First-principles data

Calculations on MgZnSe2 (R3m) with PET-OMAD-S+D3(BJ) (machine-learned potential) yield a lowest zone-center optical phonon frequency (negative if imaginary) of 45.46 cm-1.

With MACE-MPA-0 (machine-learned potential), we obtain for the (010) facet of cotunnite-type PbF2 (7.7 Å thick layer) a surface energy of 0.23 J/m^2.

Calculations on a Zr_Hf center in Ti3HfCN3 (R3m) (on 1 of 4 sublattice sites) with r²SCAN+SOC (remark: doubtful: it includes the strain energy of another functional's geometry) yield a ΔE_sub of 0.04 eV.

With HSE06@PBE, we obtain for the (001) facet of Na2SO4 (V) (12.5 Å thick layer) a CBM depth below vacuum of 1.91 eV.

Calculations on α-GeTe (R3m) with revPBE yield a calculated minimum direct energy gap of 0.397 eV.

Calculations on an I_Hg× center in MgHgI4 (P21/m) (24-atom supercell, referenced to the pure elements) with PET-OMat-S+D3(BJ) (machine-learned potential) yield an E_f of 1.19 eV.

Calculations on a V_O× center (next to 1 Si) in Zr2GeSiO8 (I-4) (24-atom supercell, referenced to the pure elements) with MACE-MPA-0 (machine-learned potential) yield an E_f of 5.61 eV.

With PET-OMat-S (machine-learned potential), we obtain for Cd4SeS2Te (Pmm2) a polycrystalline shear wave velocity of 1.744 km/s and a θD^el of 189.0 K.

Calculations on ZrPtSe2Te2 (Pm) with PBE+D3(BJ) yield a mean atomic volume of 24.1 Å^3/atom.

Calculations on N substituting for S (6-fold site) in Rb2GeS3 (C2/m) (16.7% N) with HSE06@PBE yield a calculated occupied-unoccupied gap of 2.029 eV, a total spin moment per cell of 1 μ_B and a maximum spin magnetic moment on a single atom of 0.291 μ_B.

With DFT (LDA), we obtain for the (010) facet of TiTaWMo (Cmm2) (4.5 Å thick layer) an electronic DOS in a window of about ±0.2 eV centered on the Fermi energy of 1.055 states/eV per atom.

Calculations on a sheet of ZrTiTe4 (P2/m) (2 layers) with DFT (LDA) (remark: doubtful) yield an electronic DOS in a window of about ±0.2 eV centered on the Fermi energy of 0.355 states/eV per atom.

Calculations on Sc2Sb2Se3Te3 (Pm) with revTPSS yield a me* of 0.45 mₑ.

Calculations on GaAlO3 (R3c) with MACE-MPA-0 (machine-learned potential) yield a mean atomic volume of 9.3 Å^3/atom.

With DFT (LDA), we obtain for LaTaO4 (C2/c) a calculated band gap Eg of 3.92 eV.

Calculations on the (100) facet of LaPd2Sb2 (P4/nmm) (9.4 Å thick layer) with PET-MAD-S 1.6 (machine-learned potential) yield a surface energy of 0.75 J/m^2.

Calculations on a V_Ga× center (next to 2 As and 2 P) in In2Ga3P2As3 (Cm) (periodic cell with 30 atoms) with DFT-PBEsol yield an avg. 1NN radial relaxation around the defect (+ outward, − inward) of -0.261 Å and a maximum displacement of a host atom from its unrelaxed position of 0.284 Å.

With DFT (LDA), we obtain for the (110) facet of tetragonal AgInSe2 (10.9 Å thick layer) an ionization energy of 5.75 eV.

Calculations on a Ga_Ge center (site 2 of 4) in Ge3C (P-4m2) (doped with 16.7% gallium) with DFT-PBEsol yield a lattice parameter along the a axis of 3.530 Å and a unit-cell edge length c of 10.85 Å.

Calculations on a H_i× center in FeB-type TiSi (Pnma) (32-atom cell, Si-rich growth conditions) with DFT-PBEsol yield an E_f of -0.03 eV.

Calculations on PtHgSn (F-43m) with PET-OMat-S (machine-learned potential) yield a mean atomic volume of 23.3 Å^3/atom.

With HSE06@PBE, we obtain for KLiTa2O6 (R3) a calculated band gap Eg of 4.78 eV.

Calculations on a Li_Pb× center in Li2MgPb (P63/mmc) (24-atom supercell, referenced to the pure elements) with PET-OMat-S+D3(BJ) (machine-learned potential) yield an E_f of 1.67 eV.

With DFT-PBE, we obtain for the (110) facet of Cd2V2O7 (C2/m) (11.1 Å thick layer) a surface energy of 0.34 J/m^2.

Calculations on a neutral Li vacancy in LiBiCl2Br2 (Cmmm) (24-atom cell) with PBE+D3(BJ) yield an avg. 1NN radial relaxation around the defect (+ outward, − inward) of 0.095 Å and a maximum displacement of a host atom from its unrelaxed position of 0.165 Å.

With HSE06@PBE, we obtain for the (010) facet of Au2O3 (Fdd2) (9.6 Å thick layer) a calculated minimum direct energy gap of 1.359 eV.

In the lab, Y2O3 (Ia-3) shows an electron affinity of 1.84 eV. Calculations on the (001) surface of Y2O3 (P-421c) (8.8 Å film) with DFT-PBEsol yield a CBM depth below vacuum of 1.66 eV.

When bulk Ba2Bi3 (Immm) is measured, the band gap is 0 eV (a metal, no gap). With revPBE+D3(BJ), we obtain for the (010) surface of Ba2Bi3 (Immm) (11.7 Å film) a calculated band gap Eg of 0.00 eV.

Calculations on Os2CrFeSb6As2 (Cm) with DFT-PBE (remark: doubtful) yield an electronic DOS in a window of about ±0.4 eV centered on the Fermi energy of 0.313 states/eV per atom, a spin polarization near the Fermi level of 5.72 % and a maximum spin magnetic moment on a single atom of 3.094 μ_B.

Calculations on a Mo_As center in NbAsO5 (P4/nmm) (on 1 of 4 sublattice sites) with mBJ yield a calculated max. energy gap near EF of 2.857 eV and a calculated occupied-unoccupied gap of 0.180 eV.

Calculations on a Li_i× center in In2GaSb3 (P3m1) (periodic cell with 24 atoms) with DFT-PBEsol yield an electronic DOS in a window of about ±0.4 eV centered on the Fermi energy of 0.139 states/eV per atom.

Calculations on SrBiSbO6 (P312) with r²SCAN+rVV10 yield a longitudinal acoustic velocity (polycrystalline average) of 4.950 km/s, a polycrystalline shear wave velocity of 2.654 km/s and a θD^el of 357.3 K.